DFT results

PET-OMat-S (machine-learned potential) run on Co2PdSi6 [P-3m1] finished: G_VRH = 46.07 GPa, E_VRH = 124.6 GPa, elastic stiffness constant C11 = 206.9 GPa, elastic stiffness constant C12 = 109.1 GPa, elastic stiffness constant C13 = 113.7 GPa, elastic stiffness constant C33 = 179.7 GPa
PET-OMAD-S (machine-learned potential) run on Mg4HfSnSi2N8 [P1, triclinic] finished: G_VRH = 72.10 GPa, E_VRH = 185.0 GPa
MACE-MPA-0 (machine-learned potential) run on Ga3PAs2 [P3m1, trigonal], with the lattice vectors of Al3PAs2 finished: G_VRH = 38.83 GPa, E_VRH = 99.46 GPa, elastic stiffness constant C11 = 134.0 GPa, elastic stiffness constant C12 = 50.26 GPa, elastic stiffness constant C13 = 42.32 GPa, elastic stiffness constant C33 = 142.7 GPa
MACE-MPA-0 (machine-learned potential) run on MgCdMn2O4 [Pm] finished: G_VRH = 25.02 GPa, E_VRH = 68.97 GPa, Poisson's ratio from the Hill-averaged bulk and shear moduli = 0.378, longitudinal sound speed in the polycrystalline material = 5.327 km s⁻¹, isotropic aggregate V_S = 2.358 km s⁻¹, Debye temperature (elastic) = 326.2 K
DFT-PBEsol run on bismuth antimonide [R3m, rhombohedral] finished: G_VRH = 23.05 GPa, E_VRH = 58.74 GPa, elastic stiffness constant C11 = 91.63 GPa, elastic stiffness constant C12 = 28.62 GPa, elastic stiffness constant C13 = 28.62 GPa, elastic stiffness constant C33 = 51.02 GPa
DFT-PBE run on silicon carbide [P3m1, trigonal] finished: G_VRH = 186.1 GPa, E_VRH = 432.3 GPa, elastic stiffness constant C11 = 491.3 GPa, elastic stiffness constant C12 = 98.35 GPa, elastic stiffness constant C13 = 50.57 GPa; vs experimental value: SiC (4-layer polytype, P63mc): Young's modulus 405 GPa (ceramic, mixed 4H/6H, powder with 3.36 wt% O, 3.15 g/cm3); SiC (α, P63mc): shear modulus 177 GPa (ceramic, sintered)
DFT-r2SCAN run on zinc-blende Si0.5Ge0.5 [F-43m, cubic] finished: G_VRH = 63.86 GPa, E_VRH = 153.0 GPa, ΔE (vs. Cm phase) = 4.21 meV atom⁻¹
MACE-MPA-0 (machine-learned potential) run on BaPO3 [P21/c, monoclinic] finished: G_VRH = 15.72 GPa, E_VRH = 41.32 GPa, Poisson's ratio from the Hill-averaged bulk and shear moduli = 0.314, longitudinal sound speed in the polycrystalline material = 3.839 km s⁻¹, isotropic aggregate V_S = 1.999 km s⁻¹, Debye temperature (elastic) = 252.9 K
DFT-PBE run on indium antimonide-I (remark: doubtful) finished: G_VRH = 18.49 GPa, E_VRH = 47.47 GPa, elastic stiffness constant C11 = 53.20 GPa, elastic stiffness constant C12 = 28.36 GPa, elastic stiffness constant C44 = 24.14 GPa, Poisson's ratio from the Hill-averaged bulk and shear moduli = 0.284; vs experimental value: shear modulus 24.2 GPa (zincblende, isotropic polycrystal average), Young's modulus 61.9 GPa (zincblende, isotropic polycrystal average), C11 67.2 GPa (zincblende, 298 K), C12 36.7 GPa (ZnS type, single crystal, adiabatic), C44 30.2 GPa (single crystal, 300 K), Poisson's ratio 0.298 (isotropic average of measured elastic constants)
PET-OMat-S (machine-learned potential) run on titanium carbide [F-43m, cubic], with the lattice vectors of SnC finished: G_VRH = 43.06 GPa, E_VRH = 106.3 GPa, elastic stiffness constant C11 = 119.5 GPa, elastic stiffness constant C12 = 40.39 GPa, elastic stiffness constant C44 = 45.56 GPa; vs experimental value: unstrained TiC (Fm-3m): shear modulus 178 GPa (ceramic, 96% dense, pulse-echo ultrasonic); unstrained TiC (fcc, Fm-3m): Young's modulus 450 GPa
MACE-MPA-0 (machine-learned potential) run on LiAg2Al [P4/mmm] finished: G_VRH = 23.76 GPa, E_VRH = 63.37 GPa, elastic stiffness constant C11 = 73.78 GPa, elastic stiffness constant C12 = 61.33 GPa, elastic stiffness constant C13 = 54.63 GPa, elastic stiffness constant C33 = 82.01 GPa
MACE-MPA-0 (machine-learned potential) run on LiLaBi2O7 (lithium lanthanum bismuth oxide) [I-4m2, tetragonal] finished: G_VRH = 28.84 GPa, E_VRH = 73.13 GPa, elastic stiffness constant C11 = 156.8 GPa, elastic stiffness constant C12 = 12.75 GPa, elastic stiffness constant C13 = 27.96 GPa, elastic stiffness constant C33 = 59.49 GPa